Formula & Space group & System & experiment & Theory & Remark & Result \\
\hline
ScNbH2 & Pmmm & - & - & PET-MAD-S 1.6 (machine-learned potential) & - & enthalpy of formation -0.36 eV atom⁻¹ \\
Ir4 Ta1 Ti1 & No. 216 & - & - & MACE-MPA-0 (machine-learned potential) & - & atomic volume 16.0 Å^3/atom \\
CuCoAl2 & P4/mmm & - & - & PBEsol & - & volumetric mass density 6.095 g/cc; average nearest-neighbour interatomic distance 2.499 Å; lattice parameter a 4.082 Å; lattice constant c 2.885 Å; avg. NN distance at the Cu site (12 neighbors) 2.628 Å \\
WRu2Al & P4/mmm & - & - & SevenNet-l3i5 (machine-learned potential) & doubtful: it relaxed to a cell whose proportions differ from the given one's by over 8% & lowest zone-centre optic mode frequency (negative when imaginary) -93.46 1/cm \\
tetragonal titanium(II) hydride & - & +1.6% biaxial strain parallel to (001) & - & LDA & - & DOS near E_F (about ±0.2 eV) 0.323 states/eV per atom; mean carrier speed at the Fermi energy 2.832 10⁵ m/s \\
I2 Nb1 Se1 & - & atomically thin sheet, biaxial strain ε_∥ = +2.4% & - & PBEsol & - & average nearest-neighbour interatomic distance 2.561 Å; thickness between the outermost atoms 4.402 Å; shortest Se–X distance (X in the first shell) 2.298 Å; distance from selenium to the furthest atom in its first coordination sphere 2.298 Å \\
ordered Mg₀.₅Cd₀.₂₅Zn₀.₂₅Te & No. 6 & - & - & HSE06@PBE & - & computed min. direct gap 2.155 eV \\
Ba2 O6 Sn1 Zr1 & No. 123 & - & - & PBEsol & - & atomic volume 14.4 Å^3/atom \\
K3NbO8 & I-42m & - & - & PBEsol & doubtful: it includes the strain energy of another functional's geometry & enthalpy of formation -1.45 eV atom⁻¹ \\
B2 NiMn & - & - & - & MEAM (force field) & without LO-TO splitting & highest optical phonon frequency at Γ 311 1/cm \\
γ-GaSe & R3m & -2% biaxial strain in the (0001) plane & unstrained GaSe (P63/mmc): volume = 24.13 Å³/atom (diffraction) & PBE+D3(BJ) & - & atomic volume 23.9 Å^3/atom \\
Al1 B1 N2 & No. 115 & +1% biaxial strain parallel to (100) & - & PBE & - & static ε_r 11.0 \\
WMo2ReS8 & Pmm2 & +3% uniaxial strain along [100] & - & r2SCAN+D3(BJ) & - & DOS near E_F (about ±0.4 eV) 0.253 states/eV per atom; energy difference ΔE with respect to the unstrained lattice 6.386 meV per atom; uniaxial normal stress (compression negative) 3.772 GPa \\
Co1 Fe1 Ni2 & No. 25 & under biaxial strain of +2.4% in the (010) plane, other dimensions fixed & - & WC & - & DOS near E_F (about ±0.4 eV) 0.840 states/eV per atom; spin polarisation of the electronic states near the Fermi level -54.59 %; max. atomic spin moment m_s 2.884 μ_B \\
FeCo2Pd & P4mm & - & - & PBE & - & enthalpy of formation 0.01 eV atom⁻¹ \\
ordered Cd₀.₇₅Mg₀.₂₅S₀.₅Se₀.₅ & No. 156 & - & - & RPBE & - & bulk modulus 47 GPa \\